Calculations on Mn2FeCo5 [C2/m] with PBE (remark: doubtful: it includes the strain energy of another functional's geometry) yield a MnFe3–MnCo3 mixing energy (R-3m endmembers as reference) of -11.12 meV atom⁻¹.
With PBE0@PBE, we obtain for the (11-20) surface of CdZnSSe [P3m1] (6.1 Å film) a CBM depth below vacuum of 3.21 eV.
With PBE, we obtain for the (100) surface of HfNbO4 [Pmmn] (7.1 Å film) a nearest-neighbor distance averaged over all atoms of 2.005 Å, a slab thickness d between the centres of the outermost atoms of 5.652 Å and a min. internuclear distance of 1.952 Å.
Calculations on InSc2YN4 [I-4m2, no. 119] with PET-OMAD-S (machine-learned potential) yield an E_f of -1.41 eV/atom.
With PBEsol, we obtain for a neutral vacancy on the oxygen sublattice (site 4 of 4) in AlGaNa2O4 [Pc, no. 7] (cell size N_atoms = 32) a largest atomic shift in the host crystal of 0.276 Å.
With PBE+D3(BJ), we obtain for a neutral Si vacancy in orthorhombic SiSe2 [Ibam] (36-atom cell) a mean radial displacement of the defect's first coordination shell (positive outward) of -0.396 Å and a largest atomic shift in the host crystal of 0.746 Å.
With r²SCAN, we obtain for chalcopyrite ZnGeAs2 [I-42d, no. 122] a cell volume per atom of 22.6 Å³ per atom. Experiment gives ZnGeAs2 (I-42d) a volume of 22.40 Å³/atom (diffraction).
Calculations on NbTaAgLiTe6 [Cm, no. 8] with LDA (remark: doubtful: it includes the strain energy of another functional's geometry) yield a LiAgTa2Te6–LiAgNb2Te6 mixing energy (C2/m endmembers as reference) of -0.111 meV atom⁻¹.